[MACE-MPA-0+D3(BJ) (machine-learned potential)] monoclinic Na4AuI2Cl [#10]: cell volume per atom = 28.1 A^3/atom
[PBEsol+D3(BJ)] cubic dimagnesium silicide (Mg2Si) [#225], (110)-plane biaxial strain: +3%: cell volume per atom = 21.3 A^3/atom [experiment: unstrained Mg2Si (Fm-3m): volume = 21.22 Å³/atom (diffraction)]
[DFT (PBEsol)] Hg2Mg3ZnS6 [Cm]: cell volume per atom = 22.9 A^3/atom
[PET-OMat-S (machine-learned potential)] tetragonal Be2SnGeAs4 [#82], (001)-plane biaxial strain: +2%: cell volume per atom = 22.1 A^3/atom
[r2SCAN meta-GGA] GdIr2Si2 [I4/mmm]: cell volume per atom = 16.6 A^3/atom
[rev-vdW-DF2] orthorhombic Mg2TiAl [#22] (remark: doubtful: it relaxed to a cell whose proportions differ from the given one's by over 8%): cell volume per atom = 18.6 A^3/atom
[DFT (PBEsol)] Ti2GaB6 [R-3m]: cell volume per atom = 8.6 A^3/atom
[PBEsol+D3(BJ)] zinc-blende beryllium selenide, under an applied pressure of 20 GPa: cell volume per atom = 13.8 A^3/atom
[HISS] monteponite (cadmium(II) oxide), (001)-plane biaxial strain: +2.4%: cell volume per atom = 13.1 A^3/atom [experiment: unstrained CdO (Fm-3m): volume = 12.95 Å³/atom (diffraction)]
[HSE06 hybrid DFT] CaB2SnO6 [R-3c]: cell volume per atom = 11.1 A^3/atom [experiment: CaB2SnO6 (R-3): volume = 10.96 Å³/atom (diffraction)]
[rVV10] triclinic copper(II) selenite (CuSeO3) [#2], under an applied pressure of 2 GPa (remark: not the ground state): cell volume per atom = 13.4 A^3/atom [experiment: CuSeO3 (P21/c) at ambient pressure: volume = 13.36 Å³/atom (diffraction)]
[PET-OMAD-S (machine-learned potential)] tetragonal Zn2AlPN4 [#82]: cell volume per atom = 10.4 A^3/atom